1. hexagonal-diamond Ge (P6_3/mmc): DFT-PBEsol density 5.251 g/cm³, mean distance to the nearest neighbour 2.458 Å, lattice constant a 4.007 Å, lattice constant c 6.606 Å, mean distance from the Ge site to its 4 nearest neighbours 2.462 Å [experimental value: Ge (P63/mmc): a = 3.986, c = 6.577 Å (nanostructure, synchrotron X-ray diffraction); Ge (diamond, Fd-3m): density 5.32 g/cm³ (298 K)]
2. Pb2 Si1 (Imm2), pressure: 4 GPa: DFT-PBEsol volume 30.4 Å³/atom
3. rutile WO2, -1% (110) biaxial strain: DFT-PBEsol strain normal to the (110) plane 0.260 %
4. NiAs-type MoN, +6.75% shear deformation between [1-100] and [11-20]: SCAN calculated band gap 0.00 eV [experimental value: unstrained MoN (hexagonal, ordered, P63mc): band gap 0 eV (a metal, no gap)]
5. Al1 Cu2 Ga1 O4 (P-3m1), -0.5% [11-20] uniaxial strain: DFT (LDA) energy relative to the unstrained cell 0.195 meV/atom, uniaxial stress, positive in tension -1.239 GPa
6. WGeC2 (P3m1): r²SCAN+rVV10 density of states within about 0.4 eV of the Fermi level 0.320 states/eV per atom
7. O8 Si2 Sn1 Ti1 (P-4m2): rigid-ion Morse (force field) volume 21.2 Å³/atom
8. Au1 Cs6 Cu1 O2 (P-6m2), -0.5% (0001) biaxial strain: DFT-PBEsol (remark: doubtful) mean in-plane stress, positive in tension -0.114 GPa
9. Bi1 Ga1 Mo6 (Pm-3): PET-OMAD-S (machine-learned potential) (remark: without LO-TO splitting) highest zone-center phonon 248 cm-1
10. Al1 B5 N6 (P-6m2): PBE+D3(BJ) (remark: doubtful) formation energy -0.76 eV/atom
11. SnZnSe2 (P-6m2): rev-vdW-DF2 density 4.635 g/cm³, mean distance to the nearest neighbour 2.576 Å, lattice constant a 4.003 Å, lattice constant c 17.66 Å, mean distance from the Se site to its first shell of neighbours 2.605 Å
12. Co3 Ni1 Zr2 (R-3m): DFT-PBE volume 13.8 Å³/atom
13. Fe1 Pd1 Pt2 (P4/mmm), lattice parameters set to FePdNi2 values: DFT-PBEsol calculated band gap 0.00 eV
14. Al2 Ni1 Ru1 (P4/mmm), -3% (001) biaxial strain: DFT-r2SCAN density of states within about 0.2 eV of the Fermi level 0.329 states/eV per atom, mean Fermi velocity 5.693 10⁵ m/s
15. ilmenite-type ZnSiO3 (R-3): RPBE (remark: doubtful: it includes the strain energy of another functional's geometry) energy relative to the Imm2 structure -91.95 meV/atom
16. ordered Hf0.5Zr0.5O2 (Pc), -0.5% (001) biaxial strain: DFT-PBEsol volume 11.0 Å³/atom
17. Bi1 Cl6 Li1 (R-3), +2% [0001] uniaxial strain: PET-OMat-S (machine-learned potential) volume 27.2 Å³/atom
18. Bi1 Ge1 S4 Sb1 (I-4m2): DFT (LDA) lowest optical phonon at the zone centre (negative if imaginary) -178.2 cm⁻¹
19. Hf1 O8 Si2 Sn1 (I-4m2), (001) biaxial strain, ε_∥ = -3.6%, ε_⊥ = 0: DFT-PBE lowest optical phonon at the zone centre (negative if imaginary) 65.05 cm⁻¹
20. Cd1 Mg1 O4 Zn2 (Ima2): MACE-MPA-0 (machine-learned potential) volume 14.1 Å³/atom
21. Ag3 Co2 Ru1 (P2/m): PET-OMat-S (machine-learned potential) formation energy 0.45 eV/atom
22. zincblende CdS, pressure: 4 GPa: DFT (LDA) electron effective mass 0.13 m_e [experimental value: CdS (P63mc) at ambient pressure: electron mass 0.2 m_e (at Γ)]
23. Hg1 S3 Te1 Zn3 (Cm), -1.5% [001] uniaxial strain: DFT-PBEsol lattice constant a 14.92 Å, lattice constant b 3.979 Å, lattice constant c 6.787 Å, density 5.733 g/cm³, mean distance to the nearest neighbour 2.402 Å, shortest distance from S to its first shell of neighbours 2.348 Å
24. ordered Hf0.5Zr0.5N (P-6m2), +2.4% [0001] uniaxial strain: DFT-r2SCAN (remark: doubtful) mean Fermi velocity 5.664 10⁵ m/s